First-principles data

Task: estimate the MACE-MPA-0+D3(BJ) (machine-learned potential) result for Co4GeSi3 [No. 146] (+2% [11-20] uniaxial strain).
Answer: energy relative to the unstrained cell 4.464 meV/atom and uniaxial stress, positive in tension 6.498 GPa

Task: estimate the r²SCAN+rVV10 result for Sn3Si7 [No. 160].
Answer: computed smallest direct gap 0.372 eV

Q: What does DFT-LDA give for FePtB2 [Amm2] (remark: doubtful)?
A: The volume is 9.0 Å³ per atom.

Task: estimate the GGA-PBEsol result for melilite-type Ba2CdGe2O7.
Answer: hole mass (harmonic mean over directions) 2.768 m_e

Task: estimate the GGA-PBE result for hexagonal WO3 [P6/mmm] (+1% uniaxial strain along [11-20]).
Answer: volume 15.5 Å³ per atom
Experiment gives unstrained WO3 (P6/mmm) a volume of 14.99 Å³/atom (diffraction).

Q: What does MACE-MPA-0 (machine-learned potential) give for Mg2InGa3O8 [No. 166] (biaxial ε∥ = +0.8%, (0001) plane)?
A: The volume is 11.5 Å³ per atom.

Q: What does r²SCAN give for Hf2ZrMoN4 [No. 99] (at 2 GPa)?
A: The computed band gap is 0.00 eV.

Q: What does PW91 give for a sheet of CoBr2?
A: The largest spin moment on one atom is 2.409 μB.